Simulation summary

| Formula | Symmetry | System | Method | Remark | Cell volume per atom [Å³/atom] | measured |
|---|---|---|---|---|---|---|
| TiCdO$_3$ | Imma, no. 74 | - | CHGNet 0.3.0 (machine-learned potential) | - | 11.5 | TiCdO3 (Pna21): volume = 11.03 Å³/atom (diffraction) |
| Hg$_2$MgCdSTe$_3$ | Pm, no. 6 | - | PET-OMat-S (machine-learned potential) | - | 33.3 | - |
| InGa2AlSe6 | R3 | -1.6% biaxial strain in the (0001) plane | DFT-PBEsol | - | 21.6 | - |
| IrCu2Al6 | P2/m | at 4 GPa | DFT-r2SCAN | - | 15.8 | - |
| B1 ZnO | - | started as C2/c | rigid-ion Morse (force field) | - | 9.1 | ZnO (P63mc): volume = 11.90 Å³/atom (293 K, diffraction) |
| tetragonal LiYO2 | I41/amd | - | TPSS | - | 12.7 | LiYO2 (P21/c): volume = 12.87 Å³/atom (diffraction) |
| HgCdTe$_2$ | R3m, no. 160 | -1% uniaxial strain along [1-100] | Stillinger-Weber (force field) | - | 33.7 | - |
| PtSTe | P$\bar{6}$m2, no. 187 | - | PBE+D3(BJ) | - | 20.5 | - |
| Au | Im-3m | - | revTPSS | - | 17.1 | Au (Fm-3m): volume = 16.96 Å³/atom (diffraction) |
| MnNi2In | Fm-3m | - | DFT-PBE | - | 13.9 | volume = 13.96 Å³/atom (diffraction) |
| MoW$_4$ | I4/mmm, no. 139 | - | EAM (force field) | - | 15.9 | - |
| Ge2Si | P3m1 | - | DFT (LDA) | - | 21.0 | - |
| Nb$_5$Ta$_3$N$_8$ | P3m1, no. 156 | - | MACE-MPA-0 (machine-learned potential) | - | 10.9 | - |
| Al$_2$Ga$_2$CdMgO$_8$ | Imm2, no. 44 | +1% uniaxial strain along [100] | DFT-r2SCAN | - | 10.5 | - |
| Zn2GaAl3O8 | Cm | - | DFT-PBEsol | - | 10.1 | - |
| Hg$_6$CdCaS$_8$ | P$\bar{4}$2m, no. 111 | - | DFT-r2SCAN | - | 26.7 | - |
| calcite-type GaBO$_3$ | - | - | MACE-MPA-0 (machine-learned potential) | - | 9.0 | volume = 8.53 Å³/atom (100 K, diffraction) |
| L10 PdNi | - | - | PET-OMat-S (machine-learned potential) | - | 13.2 | - |
| MnAuSb | F-43m | - | DFT-PBEsol | not the ground state | 21.2 | volume = 21.58 Å³/atom (diffraction) |
| Ni$_6$Pt | C2/m, no. 12 | no spin | DFT (LDA) | - | 10.8 | - |
| Cs$_2$Se | P6$_3$/mmc, no. 194 | at 1 GPa | rVV10 | - | 38.9 | - |
| Sc$_2$Lu$_2$Si$_3$ | P$\bar{6}$m2, no. 187 | at 4 GPa | MACE-MPA-0 (machine-learned potential) | - | 24.0 | - |
| Ni$_3$Co$_3$FeMn | P$\bar{4}$m2, no. 115 | -1% biaxial strain in the (001) plane | DFT-PBEsol | - | 10.5 | - |
| bcc Fe | Im$\bar{3}$m, no. 229 | - | EAM (force field) | - | 11.8 | volume = 11.78 Å³/atom (diffraction) |
| TiZrPb$_2$O$_6$ | P4mm, no. 99 | +0.8% biaxial strain in the (001) plane | AM05 | - | 13.5 | - |
| AcN | P6$_3$mc, no. 186 | - | DFT-r2SCAN | - | 25.0 | - |
| BAlAsBi | P3m1, no. 156 | - | PBE+D4 | - | 21.9 | - |
| V$_2$ZnCdO$_7$ | C2, no. 5 | - | DFT (LDA) | - | 12.3 | - |
| Al$_3$Pt$_2$ | P$\bar{3}$m1, no. 164 | at 4 GPa | DFT-PBE | - | 15.9 | - |
| TaNbP$_2$ | P$\bar{6}$m2, no. 187 | -1% uniaxial strain along [1-100] | PET-OMAD-S (machine-learned potential) | - | 15.4 | - |
| Ni$_2$PtPd | P4mm, no. 99 | - | MACE-MPA-0 (machine-learned potential) | - | 13.4 | - |
| GeSi$_5$C$_6$ | P31m, no. 157 | +0.5% biaxial strain in the (10-10) plane | GFN1-xTB (tight binding) | - | 11.6 | - |